C₄Hf₃V (Pm3̄m); MS-PBEl; volume: 12 Å³/atom
ScBi5Ga2O2 (I4/mmm); PBEsol; volume: 23 Å³/atom
Si₃Ti₂V (Amm2), 12 GPa; PET-OMat-S (machine-learned potential); volume: 13 Å³/atom
BaZrF6 (Cmme); r2SCAN+D3(BJ); volume: 15 Å³/atom; vs expt.: volume = 15.02 Å³/atom (293 K, diffraction)
Al₃Si₂Ti₃Zn (P6̄2m); r²SCAN; volume: 15 Å³/atom
AsBiIn₂ (I4̄2d); MS0; volume: 33 Å³/atom
CrIr₃Mn₃V (P6̄m2); MACE-MPA-0 (machine-learned potential); volume: 13 Å³/atom
NbRuSi (P6̄m2), (101̄0) biaxial strain, ε = +2%; r2SCAN+rVV10; volume: 15 Å³/atom